Simulation summary

compound, space group, system, theory, remark, result, expt.
ZnMg4O5, No. 71, at 6 GPa, PBEsol, -, "lowest optical phonon frequency at Γ (imaginary shown as negative) 152.1 cm-1; average lattice thermal conductivity at 300 K 24.44 W/(m·K); isotopically pure lattice thermal conductivity κ_pure at 300 K, averaged over x, y and z 25.66 W/(m·K)", -
Ti2CSi MAX phase, -, +1% biaxial strain in the (0001) plane, HSE06, -, mean atomic volume 12.8 A^3/atom, -
copper nitride (Cu3N), No. 221, +1.6% biaxial strain in the (110) plane, HISS, -, mean atomic volume 14.0 A^3/atom, unstrained Cu3N (Pm-3m): volume = 13.87 Å³/atom (diffraction)
ZrCaN2, No. 166, -, TASK, -, calculated E_gap 1.31 eV, -
AuNa4IBrCl, No. 10, -, r2SCAN, doubtful, directionally averaged hole effective mass (harmonic mean) 0.805 m_e, -
ScSbSeTe2, No. 12, -, HSE06+D3(BJ), -, conduction-band effective mass 0.46 m_e, -
HgCd2Mg2Te5, No. 160, at 1.5 GPa, HSE06, -, a-axis lattice constant 4.566 Å; c-axis length 55.64 Å; ρ_calc 5.515 g/cc; mean nearest-neighbour (NN) spacing 2.783 Å; shortest Hg–X distance (X in the first shell) 2.803 Å; distance from Hg to its farthest first-shell neighbor 2.806 Å, -
ZnRh2Ir, No. 139, -, LAK, -, electronic density of states near the Fermi level (within about 0.2 eV) 0.681 states/eV per atom; ⟨v_F⟩ 3.800 10⁵ m/s, -
Y2CuAl, P4/mmm, -, PBEsol, -, calculated E_gap 0.00 eV, -
NiAs-type CuSn, -, "+2.4% biaxial strain in the (10-10) plane, other dimensions held", LAK, -, calculated E_gap 0.00 eV, -
Zn2KBO3Cl2, No. 155, -0.75% biaxial strain in the (0001) plane, PBE0, without LO-TO splitting, highest optical phonon frequency at Γ 1298 cm-1, -
InTlRb2Te2, No. 6, -, GAM, -, conduction-band effective mass 1.05 m_e, -
IrTi5, No. 65, -, PBEsol, without LO-TO splitting, highest optical phonon frequency at Γ 277 cm-1, -
gallium tantalate (GaTaO4), No. 12, -, r2SCAN, -, average distance from the Ga site to its 6 nearest neighbors 1.991 Å, -
Cd2Zr3O8, C2/m, -, r2SCAN, -, static relative permittivity 18.1, -
PtTiSSe3, No. 156, -, r2SCAN, doubtful: it includes the strain energy of another functional's geometry, ΔE_f -0.87 eV per atom, -
Mg2SeTe, I-42d, +2.4% biaxial strain in the (001) plane, r2SCAN, -, lowest optical phonon frequency at Γ (imaginary shown as negative) 71.30 cm-1; average high-frequency dielectric constant 4.678; zero-frequency electronic refractive index (directional average) 2.163; refractive index difference n_e − n_o -0.013, -
Rb2TeS2F4, No. 12, -, r2SCAN, -, ΔE_f -1.81 eV per atom, -
SnInRu2, No. 123, -, PBEsol, -, C33 303.5 GPa; C44 93.64 GPa; direction-averaged Drude plasma frequency 5.562 eV; Drude ħω_p (ab-plane component) 5.532 eV; ω_p ∥ c 5.622 eV; (ρλ)_avg over directions 12.05 10⁻¹⁶ Ω m², -
α-Sn, Fd-3m, "+1% biaxial strain in the (110) plane, other dimensions held", mBEEF, -, electronic density of states near the Fermi level (within about 0.2 eV) 0.054 states/eV per atom; elastic strain energy 1.739 meV per atom; average in-plane stress (σ_xx + σ_yy)/2 (tensile > 0) 0.787 GPa, -
body-centered cubic molybdenum, -, -3% uniaxial strain along [001], PET-MAD-S 1.6 (machine-learned potential), -, mean atomic volume 15.6 A^3/atom, unstrained Mo (Im-3m): volume = 15.57 Å³/atom (diffraction)
CdS, R3m, -, HSE06, without LO-TO splitting, highest optical phonon frequency at Γ 296 cm-1, "CdS (F-43m): highest zone-centre phonon = 246 cm⁻¹ (film, 4.1 nm, 100 K, in situ resonant Raman)"
Ba2H3Cl, No. 164, -, AFQMC, -, cohesive energy per atom 3.263 eV per atom, -
tricopper silicide (Cu3Si), No. 123, -, LDA, -, electronic density of states near the Fermi level (within about 0.4 eV) 0.295 states/eV per atom, -